Simulation summary

Q: What does PBEsol give for matlockite PbFCl (remark: without LO-TO splitting)?
A: The highest Γ-point phonon frequency is 288 cm-1.

Q: What does MACE-MPA-0 (machine-learned potential) give for B2 TiRu [Pm-3m]?
A: The ΔEf is -0.77 eV atom⁻¹.
In experiments on TiRu (Pm-3m), the formation enthalpy is -154 kJ/mol (calorimetry).

Task: estimate the r2SCAN result for PtCu3 [P-6m2].
Answer: atomic volume 12.7 Å³/atom

Task: estimate the SevenNet-l3i5 (machine-learned potential) result for monoclinic Mo3 W1 [P2/m] (remark: without LO-TO splitting).
Answer: highest Γ-point phonon frequency 212 cm-1

Q: What does rev-vdW-DF2 give for alpha-MgH2 [P42/mnm] (at 5 GPa)?
A: The atomic volume is 9.5 Å³/atom.
In the lab, MgH2 (P42/mnm) at ambient pressure shows a volume of 10.27 Å³/atom (diffraction).

Q: What does Stillinger-Weber (force field) give for zinc-blende CdTe [F-43m] (-1.5% biaxial strain in the (001) plane)?
A: The atomic volume is 33.9 Å³/atom.
In the lab, unstrained CdTe (F-43m) shows a volume of 34.01 Å³/atom (diffraction).

Task: estimate the PBEsol result for B3 beryllium sulfide (at 6 gigapascals).
Answer: average lattice thermal conductivity at 300 K 265.6 W m-1 K-1 and lattice thermal conductivity (κxx + κyy + κzz)/3 at 300 K with one isotope per element 312.7 W m-1 K-1

Q: What does PBEsol give for titanium nitride (TiN) ([111] axis strained uniaxially by +0.8%)?
A: The electron-phonon resistivity at 300 K is 14.5 μΩ·cm.
In experiments on unstrained TiN (face-centred cubic, Fm-3m), the resistivity is 21.7 μΩ cm.